First-principles data

Calculations on intermetallic Ru4IrNiAl6 [P4mm] with HISS yield a density of states within about 0.4 eV of the Fermi energy of 0.325 states/eV per atom.
In experiments on ZrMn6Ge6 (P6/mmm), the ordered moment is 2.15 μB (for Mn, 2 K, neutron powder diffraction). Calculations on the zirconium manganese germanide ZrMn6Ge6 [P6/mmm] (ferromagnetic alignment) with HSE06 yield a density of states within about 0.4 eV of the Fermi energy of 0.318 states/eV per atom and a largest single-site spin moment (m_max) of 3.952 Bohr magnetons.
As measured, C5H8F4N2O (C2/c) has a = 10.33, b = 10.607, c = 6.864 Å (93 K, on the paper's own axes). Calculations on C5H8F4N2O [C2/c] (at 1 GPa) with r2SCAN+D3(BJ) yield an a-axis lattice constant of 9.874 Å, a b of 10.40 Å, a unit-cell parameter c of 6.643 Å, a ρ_calc of 1.914 g/cm³, an avg. NN distance rNN of 1.227 Å and a shortest bond length from C to its first coordination sphere of 1.089 Å.
Calculations on intermetallic TaCu2 [Fd-3m] with PBEsol yield a B0 of 196 GPa.